Simulation summary

- rock-salt CaO (Fm-3m), at 9 GPa: PBE+D3(BJ) (remark: without LO-TO splitting) highest zone-center phonon 333 cm-1 [expt.: CaO (Fm-3m) at ambient pressure: highest zone-centre phonon 295 cm⁻¹ (infrared dielectric response)]
- WTaAl4 (Imma): MACE-MPA-0 (machine-learned potential) (remark: without LO-TO splitting) highest zone-center phonon 346 cm-1
- W2SSeTe2 (P3m1), -1.5% biaxial strain in the (0001) plane: SevenNet-0+D3(BJ) (machine-learned potential) (remark: without LO-TO splitting) highest zone-center phonon 334 cm-1
- rhombohedral lithium niobium bismuth oxide Li$_{2}$NbBiO$_{6}$ (R$\bar{3}$, No. 148), -3% biaxial strain in the (11-20) plane, other dimensions held: PET-MAD-S 1.6 (machine-learned potential) (remark: without LO-TO splitting) highest zone-center phonon 846 cm-1
- cubic HgF$_{2}$, at 2.5 GPa: PBEsol (remark: without LO-TO splitting) highest zone-center phonon 250 cm-1
- CaF2-type NiSi$_{2}$: LDA (remark: without LO-TO splitting) highest zone-center phonon 335 cm-1
- tetragonal PbTiO$_{2}$Se (P4/mmm, No. 123): SevenNet-l3i5 (machine-learned potential) (remark: without LO-TO splitting) highest zone-center phonon 353 cm-1
- rock-salt NbC, at 1.5 GPa: PBEsol (remark: without LO-TO splitting) highest zone-center phonon 548 cm-1 [expt.: NbC (Fm-3m) at ambient pressure: zone-centre TO phonon 17 THz (zone-centre optical mode, TO and LO not distinguished)]
- rhombohedral CdHgSTe (R3m, No. 160), -1.5% biaxial strain in the (0001) plane: PET-OMAD-S (machine-learned potential) (remark: without LO-TO splitting) highest zone-center phonon 258 cm-1
- monoclinic Ta$_{2}$V$_{3}$CN$_{4}$ (Cm, No. 8): PET-MAD-S 1.6 (machine-learned potential) (remark: without LO-TO splitting) highest zone-center phonon 670 cm-1
- orthorhombic ordered Si$_{0.5}$Ge$_{0.5}$ (Ama2, No. 40), +4.5% shear strain between [001] and [010]: MACE-MPA-0 (machine-learned potential) (remark: without LO-TO splitting) highest zone-center phonon 404 cm-1 [expt.: Si0.5Ge0.5 (diamond-type random alloy, Fd-3m): highest zone-centre phonon 490 cm⁻¹ (film, 300 K, Raman scattering)]
- tetragonal magnesium chromium molybdenum oxide Mg$_{2}$CrMoO$_{8}$ (I$\bar{4}$m2, No. 119): MACE-MPA-0 (machine-learned potential) (remark: without LO-TO splitting) highest zone-center phonon 932 cm-1
- tetragonal calcium palladium arsenide CaPd$_{2}$As$_{2}$ (I4/mmm, No. 139), -1.5% biaxial strain in the (001) plane: PBEsol (remark: without LO-TO splitting) highest zone-center phonon 253 cm-1
- Na₄AsBr (I4/mmm), -2% isotropic strain within the (001) plane: PBE (remark: without LO-TO splitting) highest zone-center phonon 214 cm-1
- BN, nanosheet, +1% biaxial strain in its plane: rev-vdW-DF2 (remark: without LO-TO splitting) highest zone-center phonon 1289 cm-1
- monoclinic chromium carbide Cr$_{6}$C$_{5}$ (C2/m, No. 12): PET-OMat-S (machine-learned potential) (remark: without LO-TO splitting) highest zone-center phonon 850 cm-1
- monoclinic ordered In$_{0.4}$Ga$_{0.6}$As (C2, No. 5): r²SCAN+SOC (remark: without LO-TO splitting) highest zone-center phonon 257 cm-1 [expt.: In0.4Ga0.6As (alloy, F-43m): highest zone-centre phonon 260 cm⁻¹ (far-infrared reflectivity)]
- hexagonal hafnium nitride HfN (P6$_{3}$/mmc, No. 194): PBE (remark: without LO-TO splitting) highest zone-center phonon 645 cm-1
- orthorhombic RuB$_{2}$, +2% uniaxial strain along [001]: MACE-MPA-0 (machine-learned potential) (remark: without LO-TO splitting) highest zone-center phonon 709 cm-1
- tetragonal ordered Sc$_{0.8}$Al$_{0.2}$N (I4/mmm, No. 139): PBE (remark: without LO-TO splitting) highest zone-center phonon 750 cm-1
- orthorhombic hafnium zirconium titanium oxide HfZr$_{2}$TiO$_{8}$ (Cmmm, No. 65): PBE (remark: without LO-TO splitting) highest zone-center phonon 765 cm-1
- tetragonal Fe-Ni-Pd compound Fe$_{9}$NiPd$_{2}$ (P4/mmm, No. 123): EAM (force field) (remark: doubtful: it relaxed to a cell whose proportions differ from the given one's by over 8%; without LO-TO splitting) highest zone-center phonon 303 cm-1
- wurtzite AlAs: revPBE (remark: without LO-TO splitting) highest zone-center phonon 348 cm-1 [expt.: AlAs (zinc blende, F-43m): highest zone-centre phonon 363 cm⁻¹ (Raman)]
- ZrTiTa4Si12 (P2): PET-MAD-S 1.6 (machine-learned potential) (remark: without LO-TO splitting) highest zone-center phonon 391 cm-1